Formula, Symmetry, System, Theory, Remark, Result, expt.
HfTiSiGe, P1, -, PBEsol, -, a-axis lattice constant 3.687 angstrom; b 5.168 angstrom; unit-cell parameter c 7.280 angstrom, -
HfSiO4, P21/c, -, PBEsol, -, volume per atom 10.1 A^3/atom, HfSiO4 (I41/amd): volume 10.73 Å³/atom (diffraction)
ZrAlC2, P4/mmm, "(110) surface, 6.8 Å film", LDA, -, average DOS within approximately ±0.2 eV of the Fermi level 0.550 states/eV per atom, -
ordered SnS0.5Se0.5, R-3m, -, PBEsol, -, formation energy per atom -0.45 eV/atom, -
titanium tin oxide (TiSnO4), -, "(010) surface slab, ~10 Å thick ({110} of the parent tetragonal lattice), outermost O replaced by Se", revPBE, -, calculated band gap 0.00 eV, -
ordered Mo0.25W0.75Te2, -, two-dimensional structure, rSCAN, doubtful: it includes the strain energy of another functional's geometry, enthalpy of mixing from the two-dimensional end members MoTe2 and WTe2 of the same structure type -0.937 meV per atom, -
Ti, Cmmm, "Hf(Ti) center (14-fold site), +3% biaxial strain in the (10-10) plane, 1/36 doping", PBE, -, average DOS within approximately ±0.4 eV of the Fermi level 1.210 states/eV per atom, -
Co-Al compound Co2Al3, C2/m, "(100) face, d_slab = 11.1 Å", PBEsol, -, work function Φ 4.11 eV, -
6R-CaSi2, -, -, r²SCAN+D4, -, average DOS within approximately ±0.4 eV of the Fermi level 0.151 states/eV per atom, -
Fe-Co-Pt compound Fe4CoPt5, P4/mmm, "(110) face, d_slab = 5.7 Å", EAM (force field), -, surface formation energy 2.64 J m⁻², -
(100)-oriented ordered In0.6Al0.4As surface, Imm2, d_slab = 8.4 Å, PBE+D3, doubtful: it includes the strain energy of another functional's geometry, surface formation energy 0.72 J m⁻², -
barium telluride (Ba2Te3), I41md, "(110) face, d_slab = 7.0 Å", HSE06, -, VBM depth below vacuum 4.59 eV, -